Calculated properties

Within DFT-PBEsol, tetragonal ordered Fe₂As₀.₅P₀.₅ (space group P4mm) ((001) biaxial strain, ε = -2.4%) (remark: doubtful) is found to have an energy relative to the unstrained cell of 11.72 meV/atom.
Experimentally, unstrained MgBr2 (P-3m1) has a band gap of 8.2 eV. Within GW (G₀W₀@PBE), CdI2-type MgBr₂ ((0001) biaxial strain, ε = +1%) is found to have a calculated band gap of 6.26 eV.
rhombohedral MnCdAsCl (space group R3m) ((101̄0) biaxial strain, ε = +2%) was studied in DFT-PBE (remark: not the ground state), where its calculated band gap equals 0.00 eV.
Experimentally, Al2Lu (Fd-3m) has a Debye temperature of 384 K (MgCu2 type, calorimetric, specific heat). Within DFT-PBE, cubic Laves phase Al₂Lu (space group Fd3̄m) is found to have a Poisson's ratio (Hill average) of 0.203, a longitudinal speed of sound in a polycrystal of 5.051 km/s, a transverse speed of sound in a polycrystal of 3.083 km/s and an elastic Debye temperature of 377.3 K.
rhombohedral ordered Mg₀.₂₅Cd₀.₁₂₅Zn₀.₆₂₅Te (space group R3m) was studied in DFT-PBE, where its density equals 4.963 g/cm³, its mean distance to the nearest neighbour equals 2.709 Å, its lattice constant a equals 4.457 Å, its lattice constant c equals 88.01 Å and its mean distance from the Te site to its 4 nearest neighbours equals 2.738 Å.
Fe2CoMn (space group R-3m) was studied in DFT-PBE (remark: doubtful), where its density of states within about 0.2 eV of the Fermi level equals 1.282 states/eV per atom, its mean Fermi velocity equals 3.006 10⁵ m/s, its spin polarisation near the Fermi level equals -9.28 % and its largest spin moment on one atom equals 1.468 μB.
hexagonal BiTeCl (space group P6₃mc) ((0001) biaxial strain, ε = +0.8%) was studied in PBE+D3(BJ) (remark: doubtful), where its static permittivity equals 24.6.
When SnO2 (P42/mnm) at ambient pressure is measured, the electron mass is 0.3 m_e (density-of-states). Within LDA (VWN), rutile SnO2 (space group P42/mnm) (at 8 GPa) is found to have a mean electron mass of 0.19 m_e.
tetragonal AuCs₂AsCl₆ (space group P4/mmm) was studied in PET-MAD-S 1.6 (machine-learned potential) (remark: without LO-TO splitting), where its top optical phonon equals 247 cm-1.
rhombohedral ordered Mg₀.₅Zn₀.₅O (space group R3m) ((101̄0) biaxial strain, ε = -0.75%) was studied in rigid-ion Morse (force field) (remark: without LO-TO splitting), where its top optical phonon equals 653 cm-1.
In experiments on CsCl (Pm-3m) at ambient pressure, the band gap is 8.3 eV. Within HSE06@PBE, rock-salt CsCl (space group Fm3̄m) (at 1 GPa) is found to have a calculated band gap of 6.30 eV.
In experiments on Cd0.5Zn0.5S0.5Se0.5 (wurtzite, P63mc), the band gap is 2.43 eV (film, 300 K, optical transmission). Within GW (G₀W₀@PBEsol), trigonal ordered Cd₀.₅Zn₀.₅S₀.₅Se₀.₅ (space group P3m1) ((0001) biaxial strain, ε = +2.4%) is found to have a calculated smallest direct gap of 1.836 eV.
As measured, TaSe2 (P63/mmc) has a = 3.437 Å (2H) and a density of 8.66 g/cm³ (2H). Within PBE+D3(BJ), hexagonal TaSe₂ (space group P6₃/mmc) is found to have a lattice constant a of 3.425 Å, a lattice constant c of 12.69 Å, a density of 8.732 g/cm³, a mean distance to the nearest neighbour of 2.596 Å and a shortest distance from Ta to another atom of 2.596 Å.
A sheet of WSSe was studied in GLLB-SC, where its calculated smallest direct gap equals 2.356 eV.
Within PET-OMat-S (machine-learned potential), double perovskite InCs₂SbBr₆ ((111) biaxial strain, ε = -1%) is found to have an energy relative to the unstrained cell of 0.163 meV/atom and a mean in-plane stress, positive in tension of -0.056 GPa.
Within PBE+D3(BJ), carobbiite (KF) ([001] axis strained uniaxially by +2%) is found to have an energy relative to the unstrained cell of 1.429 meV/atom and a uniaxial stress, positive in tension of 1.154 GPa.
Experimentally, TiO2 (phase not stated) has a bulk modulus of 214 GPa. Within SevenNet-0 (machine-learned potential), fluorite TiO2 (space group Fm-3m) is found to have a bulk modulus of 264 GPa.
Within PBE+D3, InGa2Al2As5 (space group Imm2) is found to have a calculated smallest direct gap of 0.429 eV.
tetragonal ordered Ba₀.₅Sr₀.₅HfO₃ (space group P4/mmm) (at 4.5 GPa) was studied in PET-OMat-S+D3(BJ) (machine-learned potential), where its volume equals 13.9 Å³/atom.
Within GFN1-xTB (tight binding), trigonal ordered Sn₀.₂Si₀.₈C (space group P3m1) ([11̄00] axis strained uniaxially by +1%) is found to have a volume of 11.7 Å³/atom.
Within MACE-MPA-0 (machine-learned potential), rhombohedral ordered AgTa₀.₅Nb₀.₅O₃ (space group R3̄) is found to have an elastic constant C44 of 66.89 GPa, a Poisson's ratio (Hill average) of 0.314, a longitudinal speed of sound in a polycrystal of 5.764 km/s, a transverse speed of sound in a polycrystal of 3.003 km/s and an elastic Debye temperature of 430.3 K.
In experiments on unstrained AlP (F-43m), the smallest direct gap is 3.62 eV (experimental value from Madelung's handbook). Within GW (G₀W₀@PBE), zinc-blende AlP (space group F-43m) (+1.2% biaxial strain in the (110) plane) is found to have a calculated smallest direct gap of 3.671 eV.
In experiments on unstrained In5S5Cl (P21/m), the volume is 23.65 Å³/atom (diffraction). monoclinic In₅S₅Cl (space group P2₁/m) ((001) biaxial strain, ε = +1.5%) was studied in PET-MAD-S 1.6 (machine-learned potential), where its volume equals 24.6 Å³/atom.
Within DFT-PBEsol, orthorhombic Ni₄PtCoFe₂ (space group Pmm2) is found to have a volume of 11.3 Å³/atom.